La2Ni4RhSb3 (P-4m2) by r²SCAN -> permittivity at 633 nm (ε1) 1.2, permittivity at 633 nm (ε2) 14
Zr3Fe7B2 (R-3m) by r²SCAN -> mean Bader charge (Zr) 1.43 e, mean Bader charge (Fe) -0.36 e, mean Bader charge (B) -0.90 e
CdAuSb (No. 216) by r²SCAN -> interband ε2 (0.5 eV) 22, interband ε2 (0.75 eV) 22, interband ε2 (1 eV) 17, interband ε2 (1.25 eV) 20, interband ε2 (1.5 eV) 19, interband ε2 (2 eV) 20
Ba2GeO2Te2 (No. 11) by r2SCAN+rVV10 -> elastic constant (C11) 61.3 GPa, elastic constant (C12) 28.7 GPa, elastic constant (C13) 24.4 GPa, elastic constant (C22) 91.3 GPa, elastic constant (C23) 16.3 GPa, elastic constant (C33) 75.5 GPa
PtNiGeO6 (No. 163) by r2SCAN+U (remark: metallic, and in good metals electrons carry most of the heat) -> bulk over shear modulus 2.03, longitudinal sound speed 5.99 km/s, transverse sound speed 3.27 km/s, mean sound speed 3.64 km/s, Debye temperature 499 K, minimum lattice thermal conductivity 1.5 W/(m K)
ordered PdIn0.25Al0.75 (No. 166) by r²SCAN -> mean Bader basin volume (Pd) 20.9 Å³, mean Bader basin volume (In) 15.7 Å³, mean Bader basin volume (Al) 7.1 Å³
Ti3Bi4O12 (No. 41) by r²SCAN -> r2SCAN gap without the coupling 2.96 eV; vs experiment: band gap 3.33 eV (orthorhombic layered perovskite (Aurivillius), powder, UV-vis diffuse reflectance spectroscopy)
Lu2Te3 (Fddd) by r2SCAN+rVV10 -> electron density of states mass 0.79 m_e, effective density of conduction states at 300 K 1.8e+19 per cm³, distance to the next conduction band 0.00 eV, hole mass 0.43 m_e, hole density of states mass 0.82 m_e, effective density of valence states at 300 K 1.8e+19 per cm³
Tl3TaPo4 (No. 217) by r2SCAN shifted to the HSE06 gap + spin-orbit coupling -> direct absorption at 589 nm 41 per μm, efficiency of an ideal solar cell 0.5 μm thick by direct absorption 26.5 %
BaLa2Se4 (I-42d) by r2SCAN+rVV10 -> band centre from the valence band top (filled shells, Se 4p) -1.75 eV
V2B (No. 140) by r²SCAN -> shear modulus 208 GPa, Young's modulus 490 GPa, Poisson ratio 0.18, density 6.00 g/cm³, hydrostatic bulk modulus 255 GPa, universal anisotropy index 0.13
In6TiSc5 (No. 71) by r²SCAN -> formation energy -0.51 eV per atom
In7PtGeO8 (No. 216) by r²SCAN -> states at the Fermi level per eV per atom of its element (Pt 5d) 0.056, states at the Fermi level per eV per atom of its element (In 5s) 0.19, states at the Fermi level per eV per atom of its element (In 5p) 0.096, states at the Fermi level per eV per atom of its element (Ge 4s) 0.007, states at the Fermi level per eV per atom of its element (Ge 4p) 0.002, states at the Fermi level per eV per atom of its element (O 2p) 0.11
BiAgBa3O6 (No. 167) by r²SCAN -> mean Bader basin volume (Ag) 20.9 Å³, mean Bader basin volume (Ba) 24.0 Å³, mean Bader basin volume (Bi) 12.2 Å³, mean Bader basin volume (O) 14.6 Å³
CaBa2B6O12 (No. 148) by r²SCAN -> mean Bader basin volume (Ba) 24.6 Å³, mean Bader basin volume (Ca) 11.8 Å³, mean Bader basin volume (B) 1.6 Å³, mean Bader basin volume (O) 15.9 Å³
Mn4La11Ge6 (No. 12) by r²SCAN -> nearest neighbours (Mn–Ge) 2.61 Å, nearest neighbours (Mn–Mn) 2.61 Å, nearest neighbours (La–Mn) 3.08 Å, nearest neighbours (La–Ge) 3.15 Å